Computed values

Q: What does r²SCAN give for trigonal Al2C2Tb in P-3m1?
A: The formation energy per atom is -0.43 eV atom⁻¹.

Task: estimate the r²SCAN, with independent particles result for cubic palladium diselenide in Pa-3.
Answer: thin-film extinction coefficient (k) at λ = 365 nm 1.91 and film refractive index at 365 nm 2.20

Q: What does r²SCAN give for tetragonal Cd2GeP4Si in I-4?
A: The incompressibility is 78 GPa.

Task: estimate the r²SCAN result for monoclinic MoN4Sc3 in P2/c.
Answer: mass per unit volume 5.46 g/cm3, decomposition energy (negative if stable) -7 meV atom⁻¹ and E_coh 6.39 eV atom⁻¹

Task: estimate the r²SCAN+rVV10 result for hexagonal Mg3SSe2 in P6_3/mmc.
Answer: incompressibility 72 GPa

Q: What does r²SCAN+rVV10 give for tetragonal As2HgSn in I-42d?
A: The incompressibility is 58 GPa.

Q: What does r²SCAN+rVV10 give for cubic ordered Na0.25Li2.75P in Pm-3m?
A: The calculated VBM–CBM gap is 1.77 eV.

Q: What does HSE06 give for monoclinic O7Ta2Zr in C2?
A: The calculated VBM–CBM gap is 4.24 eV.

Q: What does r²SCAN give for the (201) facet of orthorhombic LuNiSi in Pnma (no spin)?
A: The WF is 3.79 eV.

Task: estimate the HSE06 result for monoclinic O6PbSnSr2 in P2_1/c.
Answer: calculated VBM–CBM gap 2.38 eV

Q: What does HSE06 give for rhombohedral Ba2O6SrW in R-3?
A: The volume is 15.8 Å3/atom.

Q: What does PBEsol give for the (210) facet of cubic ReTi2W in Fm-3m?
A: The WF is 4.12 eV.

Task: estimate the r²SCAN result for Heusler Co2FeGa.
Answer: lowest principal plasma energy 5.96 eV, plasma frequency anisotropy ωp,mid/ωp,max along the principal axes 1, planar-surface αs 40 %, visible light transmission (VLT) at 10 nm film thickness 13 %, negative of the ratio of the real to the imaginary part of the permittivity at 555 nm 0.51 and optical reflectivity at a wavelength of 555 nm 72 %

Q: What does r²SCAN give for monoclinic N3SiTa in C2/m?
A: The calculated direct band gap is 1.25 eV.

Task: estimate the HSE06, on the structure from r²SCAN+U, of the electrons alone, at long wavelengths result for monoclinic iron(III) niobate in P2_1/c.
Answer: refraction index 2.408 and optical birefringence 0.147

Task: estimate the r²SCAN result for the (113) facet of orthorhombic Si3Zr2 in Pmmn.
Answer: WF 3.83 eV

Task: estimate the r²SCAN result for monoclinic F4LuRb in P2_1/c.
Answer: volume 16.7 Å3/atom

Task: estimate the HSE06 result for cubic ordered BeSe0.25S0.75 in P-43m.
Answer: magnetic moment per atom 0.00 μB/atom

Q: What does strained cells' stresses (r²SCAN) give for tetragonal AsCu2NaSe4 in I-42m (temperature: 600, bands: hse06, carriers: holes, doping: 19)?
A: The input longitudinal modulus for the AMSET calculation is 68 GPa.

Q: What does r²SCAN+U, harmonic give for V2W2O11 in P-1?
A: The softest zone-centre optic mode frequency (r²SCAN+U, negative when imaginary) is 25 cm⁻¹, the highest zone-centre mode frequency from r²SCAN+U, neglecting LO–TO splitting is 1077 cm⁻¹, the wavenumber of the softest cell-doubling mode from r²SCAN+U (negative when imaginary) is 22 cm⁻¹, the lowest phonon frequency ω_min in r2SCAN+U (negative if imaginary, otherwise set to 0) is 0 cm⁻¹, the highest lattice vibrational frequency from r2SCAN with a Hubbard U correction is 1092 cm⁻¹ and the ⟨ωph⟩ (r2SCAN+U) is 406 cm⁻¹.

Q: What does r²SCAN+U, an upper bound give for Zn3MoO6 in R3?
A: The ferroelectric double-well depth is 27.7 meV atom⁻¹ and the energy barrier for polarization reversal is 27.7 meV atom⁻¹.

Task: estimate the r²SCAN+rVV10 result for tetragonal Ca4SeSn4Te7 in I4mm.
Answer: magnetic moment per atom 0.00 μB/atom

Q: What does HSE06 give for tetragonal B3CuP2S2 in P-4m2?
A: The formation energy per atom is -0.41 eV atom⁻¹.

Q: What does HSE06 give for Mg2AsI6Br in P-3?
A: The calculated direct band gap is 3.32 eV, the calculated Eg^SOC is 3.09 eV, the mass per unit volume is 3.61 g/cm3 and the decomposition energy (negative if stable) is 9 meV atom⁻¹.

Task: estimate the r²SCAN result for monoclinic Li2O8PbSrV2 in Pc.
Answer: decomposition energy (negative if stable) 15 meV atom⁻¹

Task: estimate the optB86b-vdW result for Sr2As in R-3m.
Answer: magnetic moment per atom 0.00 μB/atom

Q: What does HSE06 give for BeGeN2 in I-42d?
A: The calculated direct band gap is 4.52 eV.
As measured, BeGeN2 (Pmc21) has a band gap of 4.9 eV (powder, diffuse reflectance).

Task: estimate the r²SCAN result for the (11-20) facet of trigonal NiRh2Y3 in P-3m1 (no spin).
Answer: specific surface energy 1.29 J/m^2

Q: What does r²SCAN+rVV10 give for rhombohedral Hf8Se18Th in R-3m?
A: The incompressibility is 34 GPa.

Q: What does r²SCAN give for the (103) surface of Zn3Si2O7 in P21 (remark: perhaps lowered by a distortion)?
A: The specific surface energy is 1.00 J/m^2.

Q: What does HSEsol give for monoclinic LaNO5SrTi2 in Pc?
A: The calculated VBM–CBM gap is 2.78 eV.

Q: What does r²SCAN give for monoclinic CsSe2V in C2/c?
A: The calculated VBM–CBM gap is 0.00 eV.